Simulation summary

[DFT-PBEsol] ordered NaIn0.5Ga1.5O3, 2D form (remark: doubtful): electron affinity (EA) = 3.58 eV
[DFT-r2SCAN] vacancy-ordered double perovskite Cs2SnCl6 (space group Fm-3m), (111) surface, 17.9 Å film: electron affinity (EA) = 3.81 eV
[PBE+D3(BJ)] BiSb5Te9 (space group No. 8), 2D form, 2 layers: electron affinity (EA) = 4.29 eV
[HSE06@PBE] orthorhombic GeSe, 2D form, 4 layers: electron affinity (EA) = 3.51 eV [expt.: GeSe (Pnma): electron affinity 4.27 eV (ionisation energy less the band gap)]
[DFT-PBE] (11-20)-oriented SnC surface (space group No. 156), 3.6 Å film: electron affinity (EA) = 3.72 eV
[vdW-DF-cx] γ-GaSe (space group R3m), sheet, 1 layer: electron affinity (EA) = 3.51 eV [expt.: GaSe (phase not stated): electron affinity 3.35 eV]
[DFT-PBE] (11-20)-oriented ordered GaP0.5Sb0.5 surface (space group No. 156), 8.1 Å film: electron affinity (EA) = 3.71 eV
[DFT-PBE] CdHg4Se4Te (space group Imm2), (010) surface, 6.7 Å film: electron affinity (EA) = 4.57 eV
[r²SCAN+D3(BJ)] InS, 2D form: electron affinity (EA) = 4.52 eV
[DFT-HSE06] (11-20)-oriented Ga2AlAs3 surface (space group No. 156), 6.0 Å film: electron affinity (EA) = 4.72 eV
[DFT-PBEsol] (001)-oriented diamond cubic Si surface, 4.1 Å film, hydrogen-capped: electron affinity (EA) = 3.51 eV
[DFT-r2SCAN] (001)-oriented SC16 AlAs surface, 3.5 Å film: electron affinity (EA) = 3.66 eV [expt.: AlAs (F-43m): electron affinity 3.5 eV (approximate value)]
[DFT-PBE] GaAl2P3 (space group P3m1), (11-20) surface, 5.8 Å film: electron affinity (EA) = 5.14 eV
[PBEsol+D3] TlGaSSe (space group P3m1), sheet, 2 layers (remark: doubtful): electron affinity (EA) = 4.69 eV
[PBEsol+D3(BJ)] HgZn4S5 (space group R3m), (11-20) surface, 3.8 Å film: electron affinity (EA) = 3.40 eV
[HSE06+D3(BJ)] (11-20)-oriented ordered In0.4Ga0.6P0.2As0.8 surface (space group No. 160), 4.1 Å film: electron affinity (EA) = 3.35 eV